r²SCAN gives Co2FeAl in Fm-3m (-1.2% uniaxial strain along [001]) a DOS near EF (about ±0.2 eV) of 0.277 states/eV per atom, a ⟨vF⟩ of 6.083 10⁵ m/s, a degree of spin polarisation around EF of 34.86 %, a highest spin moment of any atom of 2.942 Bohr magnetons, an E_strained − E_unstrained of 0.930 meV atom⁻¹ and a stress along the uniaxial loading direction (positive for tension) of -2.376 GPa. In experiments on CoFe0.5Al0.5 (Pm-3m), the ordered moment is 2.68 μB (film, 10 nm, for Fe, 300 K, XMCD sum rules). r²SCAN gives Ca4LaB3O10 in Cm (at 5 GPa) an εs of 10.2. Measurements on Ca4LaB3O10 (Cm) at ambient pressure find a static permittivity of 14.3 (along b, free permittivity ε22). r²SCAN gives Sc2MnRu2Sn in P-3m1 a lowest zone-center optical phonon frequency (negative if imaginary) of 111.0 1/cm. PBEsol gives SrMgIn2 in Fm-3m a polycrystalline P-wave velocity of 3.241 km s⁻¹, an isotropic aggregate VS of 1.642 km s⁻¹ and a Debye temperature from elastic constants of 183.4 K. rVV10 gives BeZnI2Br2 in C2 a formation energy of -1.01 eV per atom. HISS gives FeCo2In2Ga2 in Fmmm a DOS near EF (about ±0.4 eV) of 0.264 states/eV per atom, a degree of spin polarisation around EF of -2.03 % and a highest spin moment of any atom of 2.940 Bohr magnetons. r2SCAN+D3(BJ) gives Ag2HgSnS2Se2 in Fmm2 a mean atomic volume of 25.9 A^3/atom. evGW0@r2SCAN predicts that Al3PAsSb in C222 (-2% uniaxial strain along [010]) has a computed energy gap of 1.59 eV. r2SCAN+rVV10 gives La4NiGa3 in Pmm2 a DOS near EF (about ±0.2 eV) of 0.859 states/eV per atom. LDA gives tetradymite (Bi2Te2S) in R-3m (-3% uniaxial strain along [11-20]) a lowest zone-center optical phonon frequency (negative if imaginary) of 43.30 1/cm. HSEsol gives Zn3WN4 in I-42m (-3% biaxial strain in the (100) plane) a computed direct gap Eg,dir of 3.343 eV. PBEsol gives Gd6TeO12 in R-3 a mean atomic volume of 13.9 A^3/atom. PBEsol predicts that potassium metagallate in P63/mmc has an elastic stiffness constant C33 of 237.9 GPa, an elastic stiffness constant C44 of 49.79 GPa, an isotropic Poisson ratio (VRH) of 0.280, a polycrystalline P-wave velocity of 6.407 km s⁻¹, an isotropic aggregate VS of 3.540 km s⁻¹ and a Debye temperature from elastic constants of 512.7 K. PET-OMAD-S+D3(BJ) (machine-learned potential) gives Ga2AlNP2 in I-4m2 (+1.5% uniaxial strain along [001]) a mean atomic volume of 16.6 A^3/atom. optPBE-vdW predicts that Cu8Ga in I4/mmm has a mean atomic volume of 12.5 A^3/atom. r2SCAN+D3(BJ) gives CdCuSi in F-43m a DOS near EF (about ±0.2 eV) of 0.319 states/eV per atom and a ⟨vF⟩ of 10.54 10⁵ m/s. PET-MAD-S 1.6 (machine-learned potential) predicts that TiV3 in Fm-3m has a lowest zone-center optical phonon frequency (negative if imaginary) of 174.9 1/cm. r2SCAN+rVV10 predicts that VCr3B2 in Fmm2 (+1.6% uniaxial strain along [001], other dimensions held) has a DOS near EF (about ±0.2 eV) of 0.742 states/eV per atom, an E_strained − E_unstrained of 3.932 meV atom⁻¹ and a stress along the uniaxial loading direction (positive for tension) of 8.291 GPa. r²SCAN predicts that Co2Pt2IrAl in P4mm (on the lattice of Co2Pt2NiAl) has a mean NN distance of 2.524 Å and an average nearest-neighbor distance at the 12-coordinate Ir site of 2.669 Å. r²SCAN gives Mg2Zn2Se3Te in R3m a mean atomic volume of 26.0 A^3/atom. r²SCAN predicts that VMnGa2 in F-43m (on the lattice of VMnAl2) (remark: doubtful: a control may not isolate what it is meant to, or may not be quite as described) has a lowest zone-center optical phonon frequency (negative if imaginary) of 193.3 1/cm. MN15 predicts that BaSr2CdTe4 in P2/m has a computed energy gap of 2.40 eV. LDA predicts that TaNi2Ga in P4/mmm (on the lattice of VNi2Ga) has a DOS near EF (about ±0.2 eV) of 0.601 states/eV per atom and a ⟨vF⟩ of 4.860 10⁵ m/s. PET-OMat-S (machine-learned potential) predicts that Bi3Sb2Te in P-3m1 (remark: doubtful: it relaxed to a cell whose proportions differ from the given one's by over 8%) has a formation energy of 0.00 eV per atom. PBEsol gives Sc2ZnGeN4 in I-4 (+2.4% biaxial strain in the (110) plane) an εs of 12.7. r²SCAN predicts that PbCd3SeTe3 in Pmm2 has a lattice parameter a of 4.705 Å, a b-axis length of 9.236 Å, a c-axis length of 6.703 Å, a crystallographic density Dx of 5.736 g cm⁻³ and a mean NN distance of 2.791 Å. v2-sregTM predicts that NiPt in P4/mmm (on the lattice of RuPt) has a net magnetization of 0.61 μB per atom. In experiments on unstrained NiPt (disordered, Fm-3m), the saturation moment per atom is 0.25 μB (disordered, vibrating sample magnetometer). r2SCAN+rVV10 predicts that aluminium niobate in Pnc2 (+2.4% uniaxial strain along [100], other dimensions held) has a computed direct gap Eg,dir of 3.729 eV. PBEsol gives InGa4AlNP5 in Cm a formation energy of -0.35 eV per atom. HSEsol predicts that MgCdHgTe3 in Imm2 has a computed energy gap of 1.34 eV. PET-MAD-S 1.6 (machine-learned potential) predicts that In4GaNSb4 in R3m has a formation energy of 0.01 eV per atom. HISS gives CuSiPS in R3m a computed direct gap Eg,dir of 2.221 eV.